DFT results

At the PBE level, orthorhombic In2O3 (Pnma) shows an energy relative to the Pbcn structure of 174.4 meV/atom.
At the PBEsol level, orthorhombic Al2TaNbO8 (Pnc2) shows a volume of 10.0 Å³ per atom.
According to AM05+SOC, CsCl-type TiRu has a density of states within about 0.2 eV of the Fermi level of 0.251 states/eV per atom and a mean Fermi velocity of 7.053 10⁵ m/s.
According to PET-OMAD-S (machine-learned potential), monoclinic TaNbP2O10 (Pm) (remark: without LO-TO splitting) has a highest zone-center phonon frequency of 1331 cm⁻¹.
According to PBEsol, monoclinic Zr2NiZnAl2 (C2/m) (-2% biaxial strain in the (001) plane) has a longest distance from Zr to its first shell of neighbours of 3.423 Å and a strain normal to the (001) plane of 1.899 %.
According to PBEsol, In2Ga2PBi3 (Pmm2) has a formation energy of 0.02 eV per atom.
In experiments on unstrained RuSbAs (loellingite, Pnnm), the density is 8.45 g/cm³ (298 K). According to PBE, RuSbAs (Pmn21) (+1% biaxial strain in the (010) plane) has a lattice constant a of 3.155 Å, a lattice constant b of 6.473 Å, a lattice constant c of 5.808 Å, a density of 8.338 g/cm³, a mean distance to the nearest neighbour of 2.539 Å and a shortest distance from As to its first shell of neighbours of 2.485 Å.
Experimentally, unstrained SnO2 (rutile (cassiterite), P42/mnm) has a highest zone-centre phonon of 773 cm⁻¹ (Raman). At the PET-MAD-S 1.6 (machine-learned potential) level, rutile SnO2 (P4_2/mnm) (+3.6% shear strain between [100] and [001]) (remark: without LO-TO splitting) shows a highest zone-center phonon frequency of 760 cm⁻¹.
At the r2SCAN+rVV10 level, tetragonal MnS (I-4m2) (+2% biaxial strain in the (001) plane, other dimensions held) shows a net magnetic moment of 0.00 μB per atom.
As measured, unstrained SrTiO3 (cubic perovskite, Pm-3m) has a band gap of 3.2 eV. According to GW (G0W0 from PBE), cubic SrTiO3 (Pm-3m) (+3% uniaxial strain along [001]) has a calculated band gap of 3.07 eV.
According to PBEsol, orthorhombic Al4PAs2Sb (Pmm2) (+2% biaxial strain in the (001) plane) (remark: doubtful) has a hole mass (harmonic mean over directions) of 0.382 m_e.
According to PBE, monoclinic ordered Cd0.75Hg0.25Te (Pm) has a shortest distance from Cd to its first shell of neighbours of 2.854 Å and a longest distance from Cd to its first shell of neighbours of 2.864 Å.
According to PBE+D3, BiSbSeTe2 (Cm) (+1.5% biaxial strain in the (001) plane) has a calculated band gap of 0.17 eV.
According to PBEsol, rhombohedral CuGaSTe (R3m) (-1% uniaxial strain along [0001]) has a volume of 22.1 Å³ per atom.
In the lab, unstrained CaSi2 (3-layer polytype, R-3m) shows a band gap of 0 eV (metallic, no gap). At the PBEsol level, CaSi2 (P-3m1) (on the lattice of BaSi2) shows a calculated band gap of 0.00 eV.
At the CHGNet 0.3.0 (machine-learned potential) level, orthorhombic Ti2IrNiSi2 (Pmn2_1) (-3% biaxial strain in the (100) plane) shows a volume of 13.9 Å³ per atom.
According to LDA, hexagonal MoSiC2 (P6_3mc) has a volume of 11.3 Å³ per atom.
At the PBE level, monoclinic Sr2ZrRuO6 (C2/m) (+2% uniaxial strain along [100]) shows a density of states within about 0.2 eV of the Fermi level of 0.281 states/eV per atom, a spin polarisation near the Fermi level of -99.35 %, a largest spin moment on one atom of 1.095 μB, an energy relative to the unstrained cell of 2.944 meV/atom and a uniaxial stress, positive in tension of 3.645 GPa.
At the PBE level, tetragonal NaAlNb2O6 (P4/mmm) shows a calculated band gap of 0.00 eV.
At the SevenNet-l3i5 (machine-learned potential) level, trigonal MnZnOS (P3m1) (-2.25% uniaxial strain along [0001]) shows a volume of 16.8 Å³ per atom.
As measured, KBr (Fm-3m) at ambient pressure has a density of 2.7 g/cm³ (298 K). According to PBEsol, cubic KBr (Pm-3m) (at 2 GPa) has a lattice constant a of 3.820 Å, a density of 3.546 g/cm³, a mean distance to the nearest neighbour of 3.308 Å, a shortest distance from K to its first shell of neighbours of 3.308 Å, a longest distance from K to its first shell of neighbours of 3.308 Å and a change in volume of -8.363 %.
At the LDA level, hexagonal RePt9 (P-6m2) shows a density of states within about 0.2 eV of the Fermi level of 1.484 states/eV per atom.
At the PET-MAD-S 1.6 (machine-learned potential) level, tetragonal CsPbBr2Cl (P4/mmm) shows a volume of 40.1 Å³ per atom.
According to PBEsol, tetragonal CoRuSi2 (P4mm) has a density of states within about 0.2 eV of the Fermi level of 0.607 states/eV per atom and a mean Fermi velocity of 2.738 10⁵ m/s.
According to PBEsol, monoclinic Li2ScBiS4 (C2/m) has a density of 4.297 g/cm³, a mean distance to the nearest neighbour of 2.617 Å, a lattice constant a of 12.33 Å, a lattice constant b of 3.777 Å, a lattice constant c of 6.674 Å and a β of the conventional cell of 99.90 °.
At the PBE level, orthorhombic CoCuSi2 (Pmn2_1) shows a density of states within about 0.2 eV of the Fermi level of 0.357 states/eV per atom.
At the GFN1-xTB (tight binding) level, SnGeSi10 (Cm) shows a calculated band gap of 0.28 eV.
According to PBEsol, tetragonal Sc2TaVO8 (I-4) (+3% biaxial strain in the (001) plane, other dimensions held) has a calculated smallest direct gap of 2.473 eV.
In experiments on SrSnO3 (Pnma) at ambient pressure, the volume is 13.13 Å³/atom (diffraction). At the rigid-ion Morse (force field) level, orthorhombic SrSnO3 (Imma) (at 2.5 GPa) shows a volume of 13.2 Å³ per atom.
In experiments on ZnO (P63mc), the band gap is 3.4 eV (wurtzite, 300 K). According to LDA, wurtzite ZnO has a calculated band gap of 0.66 eV.
According to PBEsol, rhombohedral Li2TaNbO6 (R3) (-1% biaxial strain in the (0001) plane) has a hole mass (harmonic mean over directions) of 1.971 m_e, an energy relative to the unstrained cell of 1.791 meV/atom and a mean in-plane stress, positive in tension of -2.362 GPa.
At the TPSS level, rhombohedral SrAg2ZrSn2 (R3m) (+0.8% biaxial strain in the (0001) plane) shows a density of states within about 0.2 eV of the Fermi level of 0.210 states/eV per atom.